BiHgLiF6 [#143], uniaxial strain ∥ [0001]: +0.5% | PET-OMat-S (machine-learned potential) | cell volume per atom: 13.0 Å3/atom
Li5AlO4 [P2/m] | DD-r2SCANH | theoretical energy band gap: 8.92 eV
PdHf4 [#139] | revTPSS | near-Fermi-level density of states (DOS, window half-width ≈ 0.2 eV): 1.033 states/eV per atom
Zn2CdTeSe2 [#8] | LDA | cell volume per atom: 25.4 Å3/atom
InSrNaF6 [#149], P = 2.5 GPa | LDA | cell volume per atom: 14.4 Å3/atom
AlPd2Nb [#123] | HSE06 | near-Fermi-level density of states (DOS, window half-width ≈ 0.2 eV): 0.484 states/eV per atom | avg. Fermi velocity vF: 5.650 10⁵ m/s | isotropic shear modulus μ (Hill approximation): 73.59 GPa | Hill-averaged Young's modulus: 195.4 GPa | stiffness matrix element C11: 273.7 GPa | stiffness matrix element C12: 121.3 GPa
Cd3Hg3Se2Te2S2 [Cm] | LDA (remark: doubtful: it includes the strain energy of another functional's geometry) | ΔH_mix relative to Cd3Hg3Se2Te4 (Cm) and Cd3Hg3Se2S4 (Cm): 10.84 meV atom⁻¹
tetragonal TiPbO3, +2.25% [001]/[100] shear strain | DD-RSH-CAM (remark: doubtful: differences from other cells or methods may come from unequal k-meshes, smearings or other settings) | theoretical Eg (direct): 4.435 eV
AlFeCo2 [#225], uniaxial strain ∥ [001]: -3.6% | LDA | near-Fermi-level density of states (DOS, window half-width ≈ 0.2 eV): 0.608 states/eV per atom | avg. Fermi velocity vF: 3.188 10⁵ m/s | electron spin polarization in an energy window around EF: -30.06 % | maximum atom-resolved spin moment: 2.526 μB | strain energy: 8.533 meV atom⁻¹ | longitudinal stress in uniaxial tension (+) or compression (−): -6.842 GPa; vs experiment: CoFe0.5Al0.5 (Pm-3m): ordered moment 2.68 μB (film, 10 nm, for Fe, 300 K, XMCD sum rules)
Na2SiSO6 [#146] | SevenNet-0 (machine-learned potential) | bulk elastic modulus: 112 GPa
Au2SbCuIn2 [#115] | r2SCAN-L | ΔHf: -0.03 eV atom⁻¹
SnRh6W [#123] | rMGGAC | near-Fermi-level density of states (DOS, window half-width ≈ 0.2 eV): 0.561 states/eV per atom
VTlF6 [#166] | PET-MAD-S 1.6 (machine-learned potential) | wavenumber of the lowest-lying optical phonon at the Brillouin zone centre (negative if imaginary): -71.39 cm^-1
Ni2Co [#139], +0.5% (001) biaxial strain | PBEsol (remark: without LO-TO splitting) | highest Γ-point phonon frequency: 288 cm^-1
Al2MgGeO6 [#146] | B3PW91 | theoretical Eg (direct): 6.746 eV
VInO4 [#13], with the lattice vectors of InTaO4 | r2SCAN | average nearest-neighbor distance: 1.856 Å | mean distance d_avg of the 6 nearest atoms from the V site: 1.946 Å